First-principles data

PET-MAD-S 1.6 (machine-learned potential) gives Fr2PIBr4 (I4mm) a volume of 41 Å³ per atom.
HSE06+D3(BJ) predicts that Ta$_2$O$_5$ (Pmmn) has a lowest optical phonon at the zone centre (negative if imaginary) of 22.10 cm⁻¹.
r²SCAN+rVV10 gives Mo2SnS6 (P-3m1) a density of states within about 0.2 eV of the Fermi level of 0.268 states/eV per atom.
GGA-PBEsol predicts that PdKRbBr$_3$Cl (Pm) (remark: doubtful) has a static dielectric constant of 5.
HSE gives Ti$_2$YN$_3$ (I4/mmm) (remark: without LO-TO splitting) a highest zone-center phonon frequency of 610 cm⁻¹.
r²SCAN+rVV10+SOC gives WN$_2$ (P$\bar{6}$m2) a calculated band gap of 1.0 eV.
r²SCAN gives Ag$_2$Ca$_2$SeTeF$_2$ (P4mm) (in the unit cell of Sr$_2$Ag$_2$SeTeF$_2$) (remark: without LO-TO splitting) a highest zone-center phonon frequency of 263 cm⁻¹.
PET-OMAD-S (machine-learned potential) predicts that PtIr (Pmmn) has a volume of 15 Å³ per atom.
SCAN0 predicts that In$_6$P$_3$As$_2$Sb (P3m1) has a calculated smallest direct gap of 0.605 eV.
CHGNet 0.3.0 (machine-learned potential) gives antiperovskite ZnNi$_3$C (biaxial ε$_∥$ = -0.8%, (001) plane) an energy relative to the unstrained cell of 1.191 meV/atom and a mean in-plane stress, positive in tension of -2.182 GPa.
GGA-PBEsol predicts that Rh (P6$_3$/mmc) (biaxial ε$_∥$ = -2%, (0001) plane) has a density of states within about 0.2 eV of the Fermi level of 1.373 states/eV per atom, a Drude plasma energy (mean over directions) of 8.674 eV, a Drude plasma energy (in the basal plane) of 8.639 eV, a Drude plasma energy (along c) of 8.743 eV, a resistivity times mean free path, ρλ (mean over directions) of 3.837 10⁻¹⁶ Ω m² and a resistivity times mean free path, ρλ (in the basal plane) of 4.191 10⁻¹⁶ Ω m². Experimentally, Rh (Fm-3m) has a product of resistivity and mean free path of 4.5 10⁻¹⁶ Ω m² (film, by Fuchs' model, Fuchs-Sondheimer fit of resistivity against thickness). Experimentally, unstrained Rh (Fm-3m) has a plasma energy of 5.19 eV (from infrared Drude fit, optical).
SevenNet-l3i5 (machine-learned potential) predicts that CaCdHgF6 (Imm2) has a bulk modulus of 92 GPa.